DFT results

Within MVS, ScInSe2 (11-20) (R3m) (7.6 Å slab) is found to have an ionization potential of 4.78 eV.

A 2D slab of TiS2I2 (C2/m) (thickness of 3 layers) was studied in LDA, where its ionization potential equals 5.99 eV.

A 2D slab of MgAl2Se4 (R-3m) (thickness of 2 layers) was studied in r²SCAN+D4, where its ionization potential equals 5.18 eV.

InAl2P3 (010) (Cc) (17.8 Å slab) was studied in N12, where its ionization potential equals 5.33 eV.

Rb2LiRhBr6 (10-10) (P-3m1) (18.9 Å slab) was studied in r²SCAN, where its ionization potential equals 5.54 eV.

A 2D slab of Po3Bi2 (R-3m) (thickness of 3 layers) was studied in HSEsol, where its ionization potential equals 5.00 eV.

MgCd2ZnSe4 (11-20) (P3m1) (4.2 Å slab) was studied in r²SCAN+D3(BJ), where its ionization potential equals 6.32 eV.

Measurements on SnSe (orthorhombic (GeS-type, Pnma)) find an ionisation energy of 4.92 eV ((100) face, XPS secondary cut-off). Within PBEsol, tin selenide (110) (I4/mmm) (9.1 Å slab) is found to have an ionization potential of 4.37 eV.

The (110) surface of MgLa2O4 (Cmce) (12.5 Å film) was studied in LDA, where its ionization potential equals 5.02 eV.

yttrium fluoride (0001) (P-3c1) (10.4 Å slab) was studied in LDA, where its ionization potential equals 9.11 eV.

Within r²SCAN+SOC, Ga2AlN2P (100) (Imm2) (5.1 Å slab) is found to have an ionization potential of 5.57 eV.

Within r²SCAN+rVV10, MgY2CoO6 (11-20) (R-3) (8.1 Å slab) is found to have an ionization potential of 6.13 eV.

Within rev-vdW-DF2, a 2D slab of CdMn2Br6 (C2/m) (thickness of 2 layers) is found to have an ionization potential of 6.17 eV.

Within PBEsol, In4N3As (11-20) (P3m1) (5.5 Å slab) is found to have an ionization potential of 4.99 eV.

Within r²SCAN, the (110) surface of HfH2Se2 (C2/m) (13.2 Å film) is found to have an ionization potential of 6.58 eV.

Within PBEsol, a neutral La vacancy in a sheet of LaHI2 (64-atom cell) is found to have an ionization potential of 6.19 eV.

The (010) surface of CaCoTeO5 (C2/c) (9.2 Å film) was studied in r²SCAN, where its ionization potential equals 4.71 eV.

The (110) surface of Ta2S3 (P21/m) (11.4 Å film) was studied in r²SCAN+SOC, where its ionization potential equals 3.45 eV.

A (10-10) thin film of Li3YAs2 (approximately 11 Å thick, indexed in the unit cell of the ordered structure) was studied in optB86b-vdW, where its ionization potential equals 3.95 eV.

A neutral Te-site vacancy (site 2 of 4) in a sheet of Sb6SeTe8 (30-atom host supercell) was studied in PBEsol (remark: doubtful), where its ionization potential equals 4.67 eV.

A neutral Sc-on-Bi antisite in a sheet of ScBiTe3 (35-atom cell) was studied in HSE06 (remark: doubtful), where its ionization potential equals 6.48 eV.

Within r²SCAN, ordered Cs0.2Rb0.8Br (110) (I4/mmm) (3.5 Å slab) is found to have an ionization potential of 5.88 eV.

Within r²SCAN, HfPt2O6 (11-20) (P-31m) (10.4 Å slab) is found to have an ionization potential of 6.49 eV.

Within MS2, neutral S on the Pt site (next to 1 S and 5 Se) in a sheet of ordered PtS0.5Se1.5 (24-atom host supercell) (remark: doubtful) is found to have an ionization potential of 5.41 eV.